Computed values

In the lab, Ni (Fm-3m) shows an ordered moment of 0.6 μB (for Ni, reduced to saturation at 0 K). WC predicts that Ni in I4/mmm, tetragonal has a largest normal-mode wavenumber at the simulation cell's Brillouin-zone center of 266.8 cm⁻¹ and a maximum local spin moment of 0.067 μB.